First-principles data

Task: estimate the vdW-DF2 result for orthorhombic FeMnNiO4 [Imma].
Answer: magnetization M 0.1 μB/atom

Task: estimate the DFT-LDA result for tetragonal perovskite O3RuSr [I4/mcm].
Answer: magnetization M 0.2 μB/atom
Experiment gives O3RuSr (orthorhombic perovskite, Pnma) a saturation moment per atom of 0.32 μB (single crystal, magnetization).

Task: estimate the DFT (PBEsol) result for tetragonal NbO6RuSr2 [I4/m] (biaxial ε∥ = +1.6%, (001) plane).
Answer: magnetization M 0.1 μB/atom

Task: estimate the HSEsol result for monoclinic MoSe6Sn2 [C2/m] (remark: not the ground state).
Answer: magnetization M 0.2 μB/atom